r2SCAN predicts that Os8Y3B6 (Fmmm, No. 69) has a shear modulus of 94.8 GPa and a Young's modulus of 249 GPa.

r²SCAN+rVV10 gives Ti2CaSrO6 (Ama2, No. 40) (no spin) a shear modulus of 93.2 GPa and a Young's modulus of 235 GPa.

r²SCAN+rVV10 gives ZrAcO2N (Pnma, No. 62) a shear modulus of 101 GPa and a Young's modulus of 256 GPa.

r2SCAN gives cubic ThO2 a shear modulus of 94 GPa and a Young's modulus of 244 GPa. Experiment gives ThO2 (Fm-3m) a shear modulus of 97.2 GPa (single crystal, 298 K, Voigt-Reuss-Hill average of ultrasonic single-crystal constants) and a Young's modulus of 250 GPa (298 K).

r2SCAN predicts that Be2CuRh (Fm-3m, No. 225) has a shear modulus of 74.8 GPa and a Young's modulus of 199 GPa.

r2SCAN gives TaScHo2O7 (Imma, No. 74) a shear modulus of 104 GPa and a Young's modulus of 262 GPa.

r2SCAN predicts that I-WCu2S4 has a shear modulus of 19.9 GPa and a Young's modulus of 52 GPa.

r2SCAN gives AlCaSi3 (P3m1, No. 156) a shear modulus of 31 GPa and a Young's modulus of 79 GPa.

r2SCAN predicts that calciotantite (Ta4CaO11) has a shear modulus of 57 GPa and a Young's modulus of 155 GPa.

r2SCAN predicts that K2SiO3 (Cmcm, No. 63) has a shear modulus of 24.8 GPa and a Young's modulus of 64.2 GPa.

r2SCAN gives Ti2BaO5 (C2, No. 5) a shear modulus of 70 GPa and a Young's modulus of 180 GPa.

r2SCAN gives In3Pd4Y (Im-3m, No. 229) a shear modulus of 29 GPa and a Young's modulus of 81 GPa.

r²SCAN+U predicts that GaCoLa2O6 (P4/m, No. 83) has a shear modulus of 115 GPa and a Young's modulus of 289 GPa.

r2SCAN predicts that monoclinic LaBO3 has a shear modulus of 45 GPa and a Young's modulus of 119 GPa.

r2SCAN gives Tm6Zn23 (Fm-3m) a shear modulus of 50 GPa and a Young's modulus of 126 GPa.

r2SCAN gives TaUFrO6 (P21, No. 4) a shear modulus of 56 GPa and a Young's modulus of 138 GPa.